Calculated properties

Hf3TaTi4Si8 (hafnium tantalum titanium silicide) [Pm] by r2SCAN+SOC (remark: doubtful: the average over energy may be far from the value at the Fermi level itself, and can even change the other way) → D(E) averaged from about 0.4 eV below to about 0.4 eV above EF 0.333 states/eV per atom
Al2SeS [Pmn2_1] by LDA (remark: doubtful) → electron band mass 0.88 m₀
SrSc2TiO6 [R32] by PBEsol → electron band mass 1.08 m₀
zinc-blende GaN [F-43m], +0.75% biaxial strain in the (001) plane by MACE-MPA-0 (machine-learned potential) → energy difference ΔE with respect to the unstrained lattice 0.871 meV atom⁻¹, ⟨σ∥⟩ (tension positive) 1.590 GPa
Li2CdSiO4 [C2/m], +1.2% biaxial strain in the (001) plane by PBE → V/N 10.2 Å^3/atom [observed: unstrained Li2CdSiO4 (Pnma): volume = 11.11 Å³/atom (diffraction)]
Cs2PdF6 (cesium palladium fluoride) [Fm-3m], +2% uniaxial strain along [111], other dimensions held by WC (remark: doubtful) → direction-averaged hole mass mh (harmonic mean) 4.399 m₀
Na2FeO3 (sodium iron oxide) [Cmc2_1], -0.5% biaxial strain in the (001) plane by LDA+U → V/N 13.3 Å^3/atom
MnC2O6 [P2_1/c], spins ferromagnetic by r2SCAN+D3(BJ) → enthalpy of formation -1.47 eV/atom
LaYAl2S6 (lanthanum yttrium aluminum sulfide) [R32], +2.4% biaxial strain in the (0001) plane by HSE06@PBE → calculated bandgap energy 2.40 eV
HfSiW2O10 [Pmm2] by PBEsol → density ρ 7.050 g/cm³, mean nearest-neighbor separation 1.816 Å, cell length a 3.707 Å, b lattice parameter 7.330 Å, unit-cell parameter c 6.365 Å, average distance from the Si site to its 4 nearest neighbors 1.778 Å
B4N3As [P3m1] by LDA (remark: doubtful: it includes the strain energy of another functional's geometry) → enthalpy of formation -0.63 eV/atom
TiNbCuRuAl4 [P-4m2], +3% uniaxial strain along [100], other dimensions held by PBE → D(E) averaged from about 0.4 eV below to about 0.4 eV above EF 0.659 states/eV per atom, energy difference ΔE with respect to the unstrained lattice 7.488 meV atom⁻¹, uniaxial stress (+ tensile, − compressive) 5.290 GPa
MoSeTe [R3m], +3% shear strain between [1-100] and [0001] by PBE0@PBE → calculated bandgap energy 1.57 eV
2H-SiGe by LDA (remark: doubtful: it includes the strain energy of another functional's geometry) → ΔE (vs. I-4m2 phase) 10.37 meV atom⁻¹
α-quartz SiO2, +3% uniaxial strain along [1-100] by HSE06 → calculated bandgap energy 7.39 eV [observed: unstrained SiO2 (α-quartz, P3121): band gap = 8.9 eV]
β-MoGe2 by PBEsol → enthalpy of formation -0.24 eV/atom